DFT results

When La2Ag3AuSi4 [C222, no. 21] (at 4.5 gigapascals) is calculated with HSE06 hybrid DFT (remark: without LO-TO splitting), the maximum zone-center phonon frequency (no LO-TO splitting) is 461 cm⁻¹.

When V4GaGe [P4/mmm] (-2% biaxial strain in the (001) plane) is calculated with HSE06 hybrid DFT (remark: without LO-TO splitting), the maximum zone-center phonon frequency (no LO-TO splitting) is 370 cm⁻¹.

We ran DFT (PBEsol) on Pt2B [Pnnm, no. 58] (remark: without LO-TO splitting) and found that its maximum zone-center phonon frequency (no LO-TO splitting) is 604 cm⁻¹.

When BaMg2SeS2 [Immm] (-3% uniaxial strain along [001]) is calculated with r2SCAN meta-GGA (remark: without LO-TO splitting), the maximum zone-center phonon frequency (no LO-TO splitting) is 326 cm⁻¹.

When Cs6Au2IBr3 [C2, no. 5] is calculated with DFT (PBEsol) (remark: without LO-TO splitting), the maximum zone-center phonon frequency (no LO-TO splitting) is 86 cm⁻¹.

We ran rVV10 on B1 CdS (remark: without LO-TO splitting) and found that its maximum zone-center phonon frequency (no LO-TO splitting) is 124 cm⁻¹. In the lab, CdS (F-43m) shows a highest zone-centre phonon of 246 cm⁻¹ (film, 4.1 nm, 100 K, in situ resonant Raman).

We ran DFT (PBEsol) on W3Mo3Rh2 [P-4m2, no. 115] (remark: without LO-TO splitting) and found that its maximum zone-center phonon frequency (no LO-TO splitting) is 246 cm⁻¹.

When Cd3As2O8 [P-1, no. 2] is calculated with r2SCAN meta-GGA (remark: without LO-TO splitting), the maximum zone-center phonon frequency (no LO-TO splitting) is 842 cm⁻¹.

We ran vdW-DF-cx on SiH3Cl [Cmc21, no. 36] (at 4 gigapascals) (remark: without LO-TO splitting) and found that its maximum zone-center phonon frequency (no LO-TO splitting) is 2274 cm⁻¹.

We ran r2SCAN meta-GGA on alpha-cristobalite SiO2 [P41212, no. 92] (biaxial ε∥ = +0.5%, (001) plane) (remark: without LO-TO splitting) and found that its maximum zone-center phonon frequency (no LO-TO splitting) is 1205 cm⁻¹. Measurements on unstrained SiO2 (P41212) find a highest zone-centre phonon of 1196 cm⁻¹ (powder, infrared spectroscopy).

We ran PET-OMat-S (machine-learned potential) on CrAs2 [C2/m] (+3% uniaxial strain along [001]) (remark: without LO-TO splitting) and found that its maximum zone-center phonon frequency (no LO-TO splitting) is 332 cm⁻¹.

When Sn2Si7C [R3m, no. 160] is calculated with DFT (PBEsol) (remark: without LO-TO splitting), the maximum zone-center phonon frequency (no LO-TO splitting) is 715 cm⁻¹.